First-principles data

We ran DSH on I6 Li1 Rb2 Y1 (Fm-3m, #225) and found that its calculated band gap is 5.34 eV.
When P2 Si1 Sn1 (Cm, #8) is calculated with rVV10 (remark: doubtful: it relaxed to a cell whose proportions differ from the given one's by over 8%), the density of electronic states g(E) within roughly 0.4 eV on either side of the Fermi level is 0.088 states/eV per atom, the highest phonon frequency at q = 0 for the cell used in the calculation is 443.3 1/cm and the energy of mixing ΔE_mix (reference states: SiP and SnP, both in space group R3m) is 33.73 meV atom⁻¹.
When B31 nickel monosilicide is calculated with DFT (r2SCAN), the lowest zone-center optical phonon frequency (negative if imaginary) is 160.4 1/cm.
When NiAs-type ScTe (P63/mmc) is calculated with OFR2 (remark: doubtful), the average band velocity magnitude at E_F is 3.025 10⁵ m/s.
We ran MN12-SX on Cd2 Mg1 S2 Se1 (Imm2, #44) (at 2 GPa) and found that its calculated smallest direct gap is 2.424 eV.
In the lab, TaB2 (P6/mmm) shows a formation enthalpy of -209.2 kJ/mol (298 K). We ran r2SCAN+SOC on TaB2 (Pmmn) and found that its E_f is -0.33 eV/atom.
We ran HISS on Mg3 Pb1 Se1 Te3 (Pmm2, #25) and found that its calculated smallest direct gap is 2.569 eV.
When Cu1 La2 Sr1 (P4mm, #99) is calculated with PET-OMat-S (machine-learned potential), the cell volume per atom is 33.1 Å³ per atom.
When S2 Se2 Sn5 Te1 (R3m, #160) is calculated with DFT (PBEsol) (remark: without LO-TO splitting), the highest optical phonon frequency at Γ is 216 1/cm.
We ran DFT (PBEsol) on Al1 Lu2 O6 Y1 (R-3, #148) and found that its cell volume per atom is 12.2 Å³ per atom.
When Hg1 Mg1 P4 Sn2 (I-4, #82) (-0.8% uniaxial strain along [001]) is calculated with MACE-MPA-0 (machine-learned potential), the elastic strain energy is 0.193 meV atom⁻¹ and the uniaxial stress σ (positive in tension) is -0.307 GPa.
We ran HLE17 on Al1 K3 P2 (Ibam, #72) (+2.4% biaxial strain in the (001) plane, other dimensions held) and found that its calculated band gap is 1.62 eV.
We ran MS0 on half-Heusler TiIrAs and found that its calculated smallest direct gap is 0.790 eV.
When Se8 Ti3 Zr1 (R-3m, #166) is calculated with OFR2, the density of electronic states g(E) within roughly 0.4 eV on either side of the Fermi level is 0.248 states/eV per atom.
Experimentally, La2Hf2O7 (pyrochlore, Fd-3m) has a highest zone-centre phonon of 755 cm⁻¹ (powder, highest Raman-active mode, F2g, Raman spectroscopy). We ran DFT (PBEsol) on lanthanum hafnate (La2Hf2O7) (C2/m, #12) (remark: without LO-TO splitting) and found that its highest optical phonon frequency at Γ is 799 1/cm.
When I2 Mg2 S3 Sb2 Se1 (Cm, #8) is calculated with r2SCAN+SOC, the energy of mixing ΔE_mix (reference states: MgSbSe2I and MgSbS2I, both in space group C2/m) is 1.472 meV atom⁻¹.
When Al2 As5 B1 Ga2 (R3m, #160) is calculated with DFT (PBEsol), the elastic modulus C44 is 39.75 GPa, the Voigt-Reuss-Hill Poisson ratio ν_VRH is 0.260, the calculated Vickers hardness (empirical relation) is 6.648 GPa, the longitudinal wave velocity of the polycrystalline aggregate is 5.435 km/s, the transverse acoustic velocity v_T in polycrystalline form is 3.096 km/s and the Debye temperature from elastic wave velocities is 371.8 K.
We ran MACE-MPA-0+D3(BJ) (machine-learned potential) on Br6 Ge1 Na2 Sn1 (R3, #146) and found that its E_f is -1.29 eV/atom.
Measurements on ZnTe (F-43m) at ambient pressure find a band gap of 2.39 eV (2 K). When zinc telluride (ZnTe) (P6_3mc, #186) (at 4 GPa) is calculated with DFT (LDA), the calculated band gap is 1.67 eV.
We ran hybrid DFT (HSE06) on Ag2 S2 Se2 Si1 Zn1 (C2, #5) (remark: without LO-TO splitting) and found that its highest optical phonon frequency at Γ is 500 1/cm.
When P2 Pt3 (P-4m2, #115) (on the lattice of Rh3P2) is calculated with DFT (r2SCAN), the avg. NN distance r_NN is 2.315 Å and the Pt-site bond distance averaged over the first neighbor shell is 2.401 Å.
We ran hybrid DFT (HSE06) on Cu3 Ge2 Si1 Y3 (P-62m, #189) and found that its cell volume per atom is 18.6 Å³ per atom.
When Al2 Au1 Zr1 (P4/mmm, #123) is calculated with hybrid DFT (HSE06), the cell volume per atom is 17.4 Å³ per atom.
We ran DFT (r2SCAN) on Ba2 Mn2 O8 Sr1 (R-3m, #166) (-1.5% biaxial strain in the (0001) plane) and found that its total magnetic moment per atom is 0.31 μB per atom.